AgBiCr2O8 (space group No. 82) by PET-MAD-S 1.6 (machine-learned potential) → volume per atom 12.5 Å3/atom; vs experimental value: volume 12.94 Å³/atom (diffraction)
LaLuSc2O6 (space group No. 164), -0.5% (0001) biaxial strain by GGA-PBE → hole conductivity effective mass (directional harmonic mean) 1.852 m₀, ΔE vs. the undeformed cell 0.624 meV/atom, average in-plane stress (tensile positive) -1.206 GPa
Al2B2N3P (space group R3m) by DFT-LDA (remark: doubtful: it includes the strain energy of another functional's geometry) → E_f -1.01 eV per atom
SnGeS4 (space group No. 164) by DFT-LDA → calculated electronic band gap 0.43 eV
Pt3Ni3Al2 (space group Pmmm), +2.4% biaxial strain in the (001) plane by GGA-PBE → net spin moment 0.17 μ_B/atom
HgMg2Te3 (space group No. 156) by PET-OMat-S (machine-learned potential) → C44 9.78 GPa
KBiHf2O6 (space group No. 12) by MACE-MPA-0 (machine-learned potential) → lowest q = 0 optical phonon frequency ν_opt (minus sign if imaginary) -42.57 cm^-1
V9CrFe2Ga4 (space group No. 6) by GGA-PBE → cell length a 4.705 Å, lattice parameter b 4.682 Å, unit cell dimension c 9.473 Å, ∠(a, c) of the conventional cell 90.20 deg